Simulation summary

Q: What does GGA-PBEsol give for K₂TiWO₆ (Amm2)?
A: The a is 7.856 Å, the b-axis length is 5.585 Å and the c is 5.608 Å.

Task: estimate the r²SCAN result for a two-dimensional crystal of Al₃GaTe₂Se₂ (remark: doubtful).
Answer: VBM depth below vacuum 5.44 eV

Task: estimate the GGA-PBE result for the (010) surface of BiSI (Pnma) (6.2 Å film).
Answer: electron affinity χ 4.00 eV
Experiment gives BiSI (Pnma) an electron affinity of 4.3 eV (film, nanostructure, UPS ionisation energy minus optical gap).

Task: estimate the TPSS result for a tungsten atom occupying a molybdenum lattice site (WMo) in orthorhombic Mo₂C (12.5% W).
Answer: DOS near E_F (about ±0.4 eV) 0.532 states/eV per atom